DFT results

Crystal & Space group & Case & experiment & Functional & Remark & Result \\
\hline
GdPS & Pnma, no. 62 & - & - & r2SCAN & - & maximum local magnetic moment 6.99 Bohr magnetons; saturation magnetization 0.00 T; energy of the lowest non-ferromagnetic order relative to the ferromagnetic state -4 meV per magnetic atom \\
SnPtLu & F-43m, no. 216 & - & - & r2SCAN & - & calculated electronic band gap 0.00 eV \\
Co$_{2}$Ag$_{3}$F$_{7}$ & P1, no. 1 & start: HSE06 & - & G0W0 from HSE06 & - & G0W0 quasiparticle band gap with an HSE06 starting point 3.84 eV; minimum spin-conserving direct band gap (HSE06+G0W0) 3.90 eV; exchange splitting of the conduction band minimum from G0W0 on top of HSE06 0.00 eV; VBM exchange splitting ΔE$_{ex}$ (G₀W₀/HSE06) 0.06 eV \\
Fe$_{2}$CuO$_{4}$ & R3m, no. 160 & - & Fe2CuO4 (I41/amd): saturation magnetisation = 0.17 T (298 K, slow-cooled) & r2SCAN & - & maximum local magnetic moment 3.84 Bohr magnetons; saturation magnetization 0.96 T; absolute value of the spin polarization at E$_{F}$ 67 %; energy of the lowest non-ferromagnetic order relative to the ferromagnetic state -129 meV per magnetic atom \\
ReMoB & Fmmm, no. 69 & - & - & r2SCAN & - & K$_{0}$ 355 GPa \\
Cu$_{3}$AsS$_{4}$ & I-42m, no. 121 & - & Cu3AsS4 (Pmn21): volume = 18.27 Å³/atom (diffraction) & r2SCAN+rVV10 & - & volume per atom 17.9 Å3/atom \\
LiOsO3 & R-3c & - & - & r2SCAN linear response, Monte Carlo & - & AFM transition temperature T_N from linear-response J$_{ij}$ 678 K \\
NaK$_{5}$S$_{3}$ & Amm2, no. 38 & - & - & HSEsol & - & enthalpy of formation -1.15 eV/atom \\
NaMoF4 & P2/c & - & - & PBE & - & density 4.03 g/cc; E$_{compound}$ − E$_{competing}$ phases 61 meV per atom; cohesive energy (E$_{coh}$) 4.45 eV/atom \\
OsU$_{2}$Si & I4/mmm, no. 139 & - & - & r2SCAN & - & enthalpy of formation -0.24 eV/atom \\
CrGa$_{3}$Te$_{5}$ & P3m1, no. 156 & - & - & r2SCAN+rVV10 & - & calculated electronic band gap 0.12 eV \\
MoCdNaF$_{6}$ & P312, no. 149 & - & - & r2SCAN+U & the magnetic order is undecided & net magnetization 0.00 μB/atom \\
BaLaFeO4 & I4mm & - & - & r2SCAN+U & - & net magnetization 0.00 μB/atom \\
ThTiI6 & R3 & - & - & r2SCAN+rVV10 & - & volume per atom 40.4 Å3/atom \\
NbMg$_{2}$N$_{3}$ & Cc, no. 9 & - & - & DD-r2SCANH with spin-orbit coupling & - & calculated electronic band gap 2.68 eV \\
Ba3Co2FeO8 & P3m1 & - & - & r2SCAN+U & - & density 5.69 g/cc; E$_{compound}$ − E$_{competing}$ phases 70 meV per atom; electronic DOS g(E$_{F}$) 0.20 per eV per atom \\
Fe$_{4}$ZrP$_{12}$ & Im-3, no. 204 & - & - & r2SCAN & - & K$_{0}$ 171 GPa \\
CdTe & P6422 & - & CdTe (F-43m): formation enthalpy = -92.5 kJ/mol, or -0.479 eV/atom (single crystal, 298 K) & PBE & - & enthalpy of formation -0.36 eV/atom \\
MnV2O6 & I-42d & - & MnV2O6 (C2/m): formation enthalpy = -477.9 kcal/mol (298 K, calorimetry) & r2SCAN+U & - & enthalpy of formation -2.27 eV/atom \\
Na$_{2}$KBN$_{2}$ & I4/mmm, no. 139 & - & - & r2SCAN & - & volume per atom 15.2 Å3/atom \\
TlUS3 & R-3 & - & - & HSE06 & - & calculated electronic band gap 1.35 eV \\
VOCl$_{2}$ & Imm2, no. 44 & - & - & r2SCAN+U+rVV10 & - & calculated minimum direct energy gap 1.99 eV \\
HgTh$_{3}$N & Pm-3m, no. 221 & - & - & r2SCAN & - & net magnetization 0.00 μB/atom \\
InCuBaSeS$_{2}$ & Cmcm, no. 63 & - & - & r2SCAN+rVV10 & - & volume per atom 23.0 Å3/atom \\